Simulation summary

Q: What does r2SCAN+D3(BJ)-ATM give for the tetragonal TiRh5Ga4 (110) surface in #123 (film thickness 8.3 Å)?
A: The density of states within about 0.2 eV of the Fermi energy is 0.448 states/eV per atom.

Q: What does r2SCAN give for the point defect Sn(Nb) in a sheet of PdNb2Te6 (1 in every 6 substituted)?
A: The unit-cell parameter a is 3.701 Å, the lattice constant b is 20.35 Å, the thickness t measured between outermost atomic centres is 4.473 Å, the mean dopant–neighbour distance over the 7 closest atoms is 3.079 Å and the ΔA_atom/A_atom is 3.088 %.

Task: estimate the r2SCAN+rVV10 result for Sn5Te6 in C2/m.
Answer: density of states within about 0.4 eV of the Fermi energy 0.428 states/eV per atom

Task: estimate the r2SCAN result for the point defect Ag(Pd) (site 2 of 3) in orthorhombic Sr2Pd4CuGe3 in #21 (1 in every 12 substituted).
Answer: density of states within about 0.4 eV of the Fermi energy 0.487 states/eV per atom

Q: What does r2SCAN give for rock-salt NpP?
A: The density of states within about 0.4 eV of the Fermi energy is 1.132 states/eV per atom, the spin polarization P close to the Fermi level is 69.70 % and the maximum local spin moment is 3.504 Bohr magnetons.
As measured, it has an ordered moment of 2.3 μB (NaCl type, for Np, larger of two moments in 3+3- structure).

Task: estimate the BEEF-vdW result for the point defect Ti(Nb) (site 1 of 2) in monoclinic NbRh in #10 (1 in every 12 substituted).
Answer: density of states within about 0.4 eV of the Fermi energy 0.872 states/eV per atom

Q: What does PBEsol give for the monoclinic Ba2Sr8Mg (110) surface in #12 (film thickness 12.1 Å)?
A: The E_vac − EF is 2.45 eV.

Task: estimate the PBEsol result for the neutral point defect V(Ge) in tetragonal La2AlGe2 in #127 (calculated in a cell of 30 atoms).
Answer: density of states within about 0.4 eV of the Fermi energy 0.521 states/eV per atom

Q: What does PBEsol give for Cs3RbSe12 in P1?
A: The calculated bandgap energy is 0.72 eV.

Q: What does r2SCAN+rVV10 give for In substituting for Si in Hf5Si3 in P63/mcm (1 in 12)?
A: The energy of substitution is 1.86 eV.

Task: estimate the optB88-vdW result for the point defect Ca(Mg) (next to 1 Mg, 9 Ni, 3 Rh and 3 Y) in monoclinic Mg3YRhNi7 in #8 (1 in every 9 substituted).
Answer: density of states within about 0.4 eV of the Fermi energy 0.912 states/eV per atom

Q: What does r2SCAN give for a neutral La vacancy (site 2 of 2) in La2YSc in Cm (36-atom cell, from the pure elements) (remark: doubtful: it includes the strain energy of another functional's geometry)?
A: The formation energy E_f is 1.22 eV.

Q: What does LDA give for the tetragonal CaMgLa2 (110) surface in #99 (film thickness 5.2 Å) (remark: doubtful: it includes the strain energy of another functional's geometry)?
A: The surface energy is 0.73 J/m^2.

Q: What does PET-OMat-S (machine-learned potential) give for the orthorhombic Hf2Zn2Ga (110) surface in #65 (film thickness 8.0 Å)?
A: The surface energy is 1.60 J/m^2.

Q: What does PBEsol give for monoclinic Pb5STe4 in #12?
A: The lowest optical phonon frequency at Γ (imaginary shown as negative) is 32.60 cm-1.

Q: What does mBEEF give for tetragonal MgFeO2 in #123?
A: The net magnetization is 1.00 μ_B/atom.

Task: estimate the TM result for the neutral point defect V(Ir) in tetragonal TiIr2Cu in #123 (calculated in a cell of 32 atoms).
Answer: density of states within about 0.4 eV of the Fermi energy 0.700 states/eV per atom

Task: estimate the SevenNet-0 (machine-learned potential) result for Au substituting for Cu (4-fold site) in Ca2Cu3NiAs4 in P-4m2 (1 in 12).
Answer: energy of substitution 0.25 eV

Task: estimate the r2SCAN result for the orthorhombic ZrAsS (100) surface in #71 (film thickness 3.6 Å).
Answer: mean nearest-neighbor separation 2.423 Å, slab thickness between the outermost nuclei 2.773 Å and shortest nearest-neighbor distance 2.416 Å

Task: estimate the PBEsol result for the neutral point defect V(Te) (5-fold site) in monoclinic Sc4SbTe4 in #12 (27-atom supercell, referenced to the pure elements).
Answer: formation energy E_f 3.55 eV

Q: What does AM05 give for the monoclinic MgRh2Zn3 (010) surface in #11 (film thickness 6.0 Å)?
A: The density of states within about 0.2 eV of the Fermi energy is 0.407 states/eV per atom.

Q: What does v2-sregTM give for the tetragonal Zr4CN (110) surface in #109 (film thickness 10.8 Å)?
A: The E_vac − EF is 3.20 eV.

Task: estimate the SevenNet-0 (machine-learned potential) result for orthorhombic CaGe2O5 in #55.
Answer: volume per atom 11.3 A^3/atom
In experiments on CaGe2O5 (P1), the volume is 11.28 Å³/atom (diffraction).

Q: What does optPBE-vdW give for tetragonal Nb2CuSn in #123?
A: The density of states within about 0.4 eV of the Fermi energy is 0.506 states/eV per atom.